Simulation summary

With HSE06, we obtain for magnesium nitride (P6$_3$/mmc) (-0.75% biaxial strain in the (0001) plane) a theoretical VBM–CBM gap of 2.57 eV. In the lab, unstrained Mg3N2 (Ia-3) shows a band gap of 2.8 eV.
With r²SCAN, we obtain for HfPdAgSi2 (I-4m2) (on the lattice of HfPdCuSi2) a product of resistivity and electron mean free path along the c direction of 13.44 10⁻¹⁶ Ω m².
Calculations on SbSO (I4/mmm) (-2% uniaxial strain along [110]) with HISS yield a lowest optical phonon frequency at Γ (imaginary shown as negative) of -128.6 cm-1.
With WC, we obtain for Au$_3$V$_2$Nb$_2$ (P3m1) (remark: not the ground state) a density of states within about 0.4 eV of the Fermi energy of 1.117 states/eV per atom, a spin polarization near E$_F$ of 6.66 % and a largest single-site spin moment (m$_{max}$) of 1.674 μB.
With PBEsol, we obtain for Ru$_2$W$_2$NbTa$_3$ (Pmm2) a lowest optical phonon frequency at Γ (imaginary shown as negative) of 101.5 cm-1, a total EPC strength λ of 0.233 and an electronic mean free path at room temperature of 13.96 nm.
Calculations on AlAuTi (P6$_3$/mmc) with PBEsol yield a lowest optical phonon frequency at Γ (imaginary shown as negative) of 86.20 cm-1.
Calculations on GaAlAu$_4$Mg$_2$Ca$_2$ (C222) with r²SCAN yield a density of states within about 0.4 eV of the Fermi energy of 0.437 states/eV per atom, a largest normal-mode wavenumber at the simulation cell's Brillouin-zone center of 319.1 cm-1 and a CaMgAu$_2$Al–CaMgAu$_2$Ga mixing energy (I$\bar{4}$m2 endmembers as reference) of -0.618 meV/atom.
Calculations on Al$_3$In$_3$P$_5$As (Cm) with PBEsol yield a conduction-band effective mass of 0.26 m0.
With PBEsol, we obtain for Ta$_4$NbTi (F$\bar{4}$3m) a bulk modulus of 179 GPa.
With LDA, we obtain for NiCoFe$_4$ (P2/m) a density of states within about 0.4 eV of the Fermi energy of 1.196 states/eV per atom, a spin polarization near E$_F$ of -41.91 % and a largest single-site spin moment (m$_{max}$) of 2.475 μB.
With MACE-MPA-0 (machine-learned potential), we obtain for AlInBaGe$_2$ (P3m1) a bulk modulus of 43 GPa.
Calculations on wurtzite indium(III) phosphide (P6$_3$mc) (-2.4% uniaxial strain along [11-20]) with HSE06 yield a theoretical E$_g$^dir of 1.354 eV, a strain energy of 4.560 meV/atom and a uniaxial normal stress (compression negative) of -2.381 GPa. When InP (P63mc) is measured, the band gap is 1.42 eV (nanostructure, 300 K, photoluminescence).